[LDA] TiCo6Ge6 (P6/mmm), -1.5% biaxial strain in the (0001) plane: average DOS within approximately ±0.4 eV of the Fermi level = 0.790 states/eV per atom
[r²SCAN] orthorhombic Cs2CoTi2O6 (C2221, #20): maximum atom-resolved spin moment = 2.620 μ_B
[PBE] orthorhombic ordered Cd0.5Zn0.5SnSb2 (Aem2, #39): calculated bandgap energy = 0.00 eV
[PBEsol] D022 VPd3 (I4/mmm), +2.4% biaxial strain in the (001) plane, other dimensions held: average distance from each atom to its closest neighbor = 2.743 Å, d_min(V–first shell) = 2.743 Å, longest V–neighbour distance in the first coordination sphere = 2.762 Å
[PBE] rhombohedral TiFeO3 (R3c, #161): volume = 10.4 Å³/atom [expt.: TiFeO3 (R-3): volume 10.53 Å³/atom (diffraction)]
[PBE] trigonal In2GaAs3 (P3m1, #156): compression modulus = 51 GPa
[r²SCAN+rVV10] Janus SnSSe (P3m1, #156): volume = 24.7 Å³/atom
[r²SCAN] CrNbN2 (P4/mmm): volume = 10.3 Å³/atom
[PBEsol] CoV2 (Fm-3m): average DOS within approximately ±0.2 eV of the Fermi level = 1.761 states/eV per atom, mean magnitude of the group velocity on the Fermi surface = 2.368 10⁵ m/s
[LDA] trigonal GeBi2Sb2Te7 (P3m1, #156), (0001) plane strained biaxially by +1.5% (remark: doubtful: the gap is so narrow that the bands may be crossed or inverted): calculated minimum direct band gap = 0.069 eV
[PBEsol] monoclinic ZrSnO4 (C2, #5): volume = 25.2 Å³/atom
[PBE+U] zinc-blende cadmium sulfide (F-43m, #216): calculated minimum direct band gap = 1.036 eV [expt.: band gap 2.42 eV (sphalerite, 298 K)]
[PBE] monoclinic W3NbSi8 (C2/m, #12): volume = 13.9 Å³/atom
[SevenNet-l3i5 (machine-learned potential)] orthorhombic Pt3Zn3Ga2 (Pmm2, #25): volume = 15.2 Å³/atom
[SevenNet-l3i5 (machine-learned potential)] InAl3P2As2 (Pmm2): E_f = -0.48 eV/atom
[LDA] BiSbSe2Te, 2D sheet: calculated bandgap energy = 0.82 eV
[SevenNet-0 (machine-learned potential)] Ta2VRu3Si3 (Amm2): compression modulus = 216 GPa
[PBE] orthorhombic Zn2NBr (Pnma, #62), (100) plane strained biaxially by -2.4%: longest N–neighbour distance in the first coordination sphere = 1.951 Å, out-of-plane strain ε_⊥ for the (100) orientation = 1.956 %
[PET-OMat-S (machine-learned potential)] cubic Zn3NCl3 (Pm-3m, #221): E_f = -0.40 eV/atom
[HSE06] rutile hafnium oxide: calculated bandgap energy = 5.55 eV [expt.: HfO2 (monoclinic, P21/c): band gap 5.7 eV]
[PBE] tetragonal ordered In0.5Al0.5P (P-4m2, #115), ε_[001] = -3%, uniaxial: directional harmonic mean hole mass ⟨1/m_h*⟩⁻¹ = 0.250 m0, E(ε) − E(0) = 4.335 meV/atom, uniaxial stress (tension positive) = -1.883 GPa
[PBEsol] MgZnO2 (Cm): volume = 11.9 Å³/atom
[r²SCAN] fluorite-type Al2Cu, (001) plane strained biaxially by -2%: D_calc = 4.245 g/cm³, average distance from each atom to its closest neighbor = 2.463 Å, d_min(Al–first shell) = 2.463 Å, longest Al–neighbour distance in the first coordination sphere = 2.463 Å, out-of-plane strain ε_⊥ for the (001) orientation = 1.690 % [expt.: unstrained Al2Cu (θ, I4/mcm): density 4.27 g/cm³]
[GFN1-xTB (tight binding)] Hf2Ti5N7 (C2/m), C2/m order with 52% unlike pairs: volume = 9.4 Å³/atom
[optB88-vdW] monoclinic SnPtTe4 (C2/m, #12): calculated bandgap energy = 0.00 eV
[r²SCAN] Ce3Ga (Pm-3m): magnetic moment = 0.82 μ_B/atom
[EAM (force field)] rhombohedral NiCu5Al2 (R-3m, #166): frequency of the lowest Γ-point optical mode (negative values denote imaginary frequencies) = 90.61 cm^-1
[GFN1-xTB (tight binding)] monoclinic ordered In0.4Ga0.2Al0.4P (Cm, #8), (001) plane strained biaxially by -2%: E(ε) − E(0) = 6.646 meV/atom, avg. in-plane stress (+ = tension) = -2.335 GPa
[AM05] monoclinic AlGa5P6 (Cm, #8): calculated bandgap energy = 1.63 eV
[revPBE] cubic ordered BaZr0.5Ti0.5O3 (Fm-3m, #225), relaxed from R3m (remark: doubtful: it includes the strain energy of another functional's geometry): E_f = -2.99 eV/atom
[PBE0] monoclinic ordered Sc0.75Al0.25N (C2/m, #12): calculated bandgap energy = 2.05 eV
[PET-MAD-S 1.6 (machine-learned potential)] hexagonal TiMoN2 (P-6m2, #187), (0001) plane strained biaxially by -1%: volume = 9.8 Å³/atom